First-principles data

Formula	Symmetry	measured	Method	Result
orthorhombic C6H4KN3O3S	P2_12_12_1, orthorhombic	-	r2SCAN+rVV10	energy of formation -0.36 eV per atom
monoclinic Ca8 Ir1 Pt2	Cm, monoclinic	-	r2SCAN	mean Bader basin volume (Ca) 19.8 Å³; mean Bader basin volume (Ir) 55.3 Å³; mean Bader basin volume (Pt) 56.0 Å³
hexagonal Co6 Ni1 Rh1	P-6m2, hexagonal	-	r2SCAN	absorption of a small sphere in water (400 to 700 nm) 9.6 μm²/μm³; absorption of a small sphere in water (700 to 1350 nm) 3.2 μm²/μm³
Li2TlBiBr6	R-3	-	r2SCAN+rVV10	shear modulus 7.8 GPa; Young's modulus 20.2 GPa; Poisson ratio 0.29; density 4.63 g/cm³; hydrostatic bulk modulus 15.6 GPa; universal anisotropy index 0.88
trigonal Co1 I1 O6 Rh1	P-31c, trigonal	-	r2SCAN	net moment 0.00 μB per atom
Sr7Re4O19	C2/m	-	r2SCAN	largest spin moment within a sphere 0.43 μB
orthorhombic B2 Cr3 Fe1	Fmm2, orthorhombic	-	r2SCAN	site moments (Fe) 2.00 μB
Sr2IrO4	I41/acd	smallest direct gap 0.43 eV (layered perovskite, K2NiF4-derived, single crystal, 10 K, spectroscopic ellipsometry)	HSE06	computed least direct gap 1.10 eV
tetragonal Au1 Zn1 Zr2	I4/mmm, tetragonal	-	r2SCAN	nearest neighbours (Zr–Au) 2.97 Å; nearest neighbours (Zr–Zn) 2.97 Å
MnPuF6·3H2O	Cc	-	r2SCAN+U	nearest neighbours (O–H) 0.97 Å; nearest neighbours (H–F) 1.65 Å; nearest neighbours (Mn–F) 2.06 Å; nearest neighbours (Pu–F) 2.23 Å
tetragonal B1 Pt2 Rh4 Zr2	I4/mmm, tetragonal	-	r2SCAN	computed band gap with spin-orbit coupling 0.00 eV
orthorhombic Dy1 I1 S1	Pmmn, orthorhombic	-	r2SCAN+rVV10	bulk over shear modulus 1.44; longitudinal sound speed 2.85 km/s; transverse sound speed 1.71 km/s; mean sound speed 1.89 km/s; Debye temperature 174 K; minimum lattice thermal conductivity 0.33 W/(m K)
monoclinic Sb2 Sr1	P2_1/m, monoclinic	-	r2SCAN+rVV10	interband ε2 (0.5 eV) 10; interband ε2 (0.75 eV) 8.7; interband ε2 (1 eV) 13; interband ε2 (1.25 eV) 21; interband ε2 (1.5 eV) 20; interband ε2 (2 eV) 17
rhombohedral Bi2 O24 P6 Ti3	R3, rhombohedral	-	r2SCAN	shear modulus 32.8 GPa; Young's modulus 83.2 GPa; Poisson ratio 0.27; density 4.08 g/cm³; hydrostatic bulk modulus 59.2 GPa; universal anisotropy index 0.44
Pt2CuSi4	R-3m	-	r2SCAN	interband ε2 (0.5 eV) 60; interband ε2 (0.75 eV) 29; interband ε2 (1 eV) 21; interband ε2 (1.25 eV) 17; interband ε2 (1.5 eV) 18; interband ε2 (2 eV) 17
orthorhombic Ag1 Pd1 Sb1 Se3	P2_12_12_1, orthorhombic	-	HSE06	computed band gap 1.03 eV
tetragonal Li1 Mg5 Sc2	I4/mmm, tetragonal	-	r2SCAN	permittivity at 633 nm (ε1) -6.2; permittivity at 633 nm (ε2) 17
Sr6Ca2Co5Fe3O24	P1	-	r2SCAN+U	net moment 0.68 μB per atom
Sc3Ni8Ir	R3m	-	r2SCAN	plasma frequency 2.30 eV; rms Fermi velocity 1.74 ×10⁵ m/s; resistivity times mean free path 19.4 ×10⁻¹⁶ Ω m²; lowest plasma frequency 2.18 eV; highest plasma frequency 2.35 eV; resistivity times mean free path along best axis 18.8 ×10⁻¹⁶ Ω m²
trigonal Cl9 Cs1 W3	P-3, trigonal	-	r2SCAN+U+rVV10	electron mass (along c) 18 m_e
hexagonal Au1 Ge1 Sc1	P6_3mc, hexagonal	volume 18.34 Å³/atom (diffraction)	r2SCAN	volume 18.6 Å³ per atom
Sr2NiZn2P3	P63/mmc	-	r2SCAN	nearest neighbours (Ni–P) 2.32 Å; nearest neighbours (Zn–P) 2.42 Å; nearest neighbours (Sr–P) 3.05 Å
L12 HfPt3	Pm-3m, cubic	-	r2SCAN	reflectance (450 nm) 58 %; reflectance (550 nm) 52 %; reflectance (633 nm) 64 %; reflectance (650 nm) 64 %
β-RbSiH3	-	-	r2SCAN + spin-orbit coupling	valence spin splitting 0.00 meV; valence spin splitting coefficient α 0.00 eV Å; conduction spin splitting 0.00 meV; conduction spin splitting coefficient α 0.00 eV Å
trigonal Ge1 Sn1 Sr1	P3m1, trigonal	-	r2SCAN	interband ε2 (3 eV) 21; interband ε2 (5 eV) 7.7
triclinic C2 Li3 Mn2 Na3 O14 P2	P1, triclinic	-	r2SCAN+U	energy above hull 30 meV/atom; density 2.90 g/cm³
orthorhombic Mg2 Ni1	Fddd, orthorhombic	-	r2SCAN	mean Bader charge (Mg) 1.39 e; mean Bader charge (Ni) -2.78 e
rhombohedral Ba3 O9 Rh2	R-3c, rhombohedral	-	HSE06	computed least direct gap 2.17 eV
monoclinic Se2 Sr1 Te1	Pm, monoclinic	-	r2SCAN+rVV10	electrons per atom (filled shells, Te 5s) 1.9; band centre from the Fermi level (filled shells, Te 5s) -11.47 eV; electrons per atom (filled shells, Te 5p) 3.9; band centre from the Fermi level (filled shells, Te 5p) -3.40 eV; electrons per atom (filled shells, Se 4p) 4.8; band centre from the Fermi level (filled shells, Se 4p) -2.89 eV
monoclinic As1 Ga2 Pd8	C2/m, monoclinic	-	r2SCAN	mean Bader charge (Pd) -0.19 e; mean Bader charge (Ga) 0.67 e; mean Bader charge (As) 0.20 e
orthorhombic B7 Tb3 W1	Cmcm, orthorhombic	-	r2SCAN	resistivity times mean free path along worst axis 90.5 ×10⁻¹⁶ Ω m²
monoclinic Bi3 Cr4 O12 Y1	Pm, monoclinic	-	HSE06	sizes of the largest moments within atomic spheres (Cr) 2.43 μB